Computed values

compound & symmetry & system & method & remark & result & experiment \\
\hline
Zn3AuCa2 & #8 & - & r2SCAN+SOC & - & ΔHf -0.48 eV atom⁻¹ & - \\
Mg2LaY3 & P4/mmm & - & PBEsol & - & average DOS within approximately ±0.4 eV of the Fermi level 1.203 states/eV per atom; highest phonon frequency at q = 0 for the cell used in the calculation 225.3 cm-1; excess enthalpy over a mechanical mixture of P4/mmm MgLa2 and P4/mmm MgY2 -1.640 meV per atom & - \\
Al2Cs2As2S & #12 & at 8 GPa & PBEsol & - & wavenumber of the lowest-lying optical phonon at the Brillouin zone centre (negative if imaginary) 60.07 cm-1 & - \\
Rb2ZnMgF6 & #225 & - & r2SCAN & - & total (electronic + ionic) dielectric constant 6.5 & - \\
ZnPb3Se4 & #123 & - & GFN1-xTB (tight binding) & - & bulk modulus B 78 GPa & - \\
In5N2AsSb2 & #8 & - & PBEsol & - & ΔHf 0.10 eV atom⁻¹ & - \\
ZrGeO4 & I41/a & -0.75% biaxial strain in the (001) plane & PBEsol & - & V/N 10.3 Å³ per atom & unstrained ZrGeO4 (I41/a): volume 10.41 Å³/atom (diffraction) \\
MnBaSb & #129 & - & HSE06 & not the ground state & ΔHf -0.67 eV atom⁻¹ & - \\
Al4CdP4S & #160 & - & BEEF-vdW & - & calculated minimum direct band gap 2.392 eV & - \\
MgMnO3 & R-3 & - & r2SCAN & not the ground state & V/N 9.6 Å³ per atom & - \\
NbSi4C5 & #44 & - & r2SCAN & - & ΔHf -0.13 eV atom⁻¹ & - \\
Ta2Sr2O7 & #12 & on the lattice of Ca2Ta2O7 & r2SCAN & - & average distance from each atom to its closest neighbor 1.929 angstrom; ⟨d⟩ from the Sr site to its 6 NNs 2.383 angstrom & - \\